Simulation summary

hexagonal Tb2Co7B3 (P6/mmm) | PBE | cell volume per atom 11.6 Å3/atom
cubic ordered Ga0.5Al0.5As (F-43m) | PBEsol | cell volume per atom 23.0 Å3/atom
cubic ScB12 (Fm-3m) | rSCAN | cell volume per atom 7.8 Å3/atom [experimental value: volume = 7.80 Å³/atom (diffraction)]
AgAl (P-6m2), -1% biaxial strain in the (0001) plane | PBEsol | cell volume per atom 16.0 Å3/atom [experimental value: unstrained AgAl (R-3m): volume = 17.18 Å³/atom (diffraction)]
orthorhombic Pt2NiGe2 (Amm2), pressure: 2.5 GPa | PBEsol | cell volume per atom 14.9 Å3/atom
tetragonal Ba2ZrTiO6 (P4/mmm), +0.8% [001] uniaxial strain | PBEsol | cell volume per atom 13.7 Å3/atom
alpha-Cs3Sb2Cl9 (P321) | PBEsol | cell volume per atom 32.3 Å3/atom [experimental value: volume = 33.68 Å³/atom (diffraction)]
tetragonal PbSrTi2O6 (P4/mmm), pressure: 10 GPa | MACE-MPA-0 (machine-learned potential) | cell volume per atom 11.8 Å3/atom
Mn2AgZn (P4/mmm) | PBEsol | cell volume per atom 14.1 Å3/atom
trigonal VSe2 (P-3m1) | r²SCAN+rVV10 (remark: doubtful) | cell volume per atom 20.6 Å3/atom
hexagonal VN (P6_3/mmc) | PW91 | cell volume per atom 8.6 Å3/atom [experimental value: VN (Fm-3m): volume = 8.77 Å³/atom (diffraction)]
trigonal ordered MoS1.5Se0.5 (P3m1), +1% [1-100] uniaxial strain | GFN1-xTB (tight binding) (remark: doubtful: it relaxed to a cell whose proportions differ from the given one's by over 8%) | cell volume per atom 18.6 Å3/atom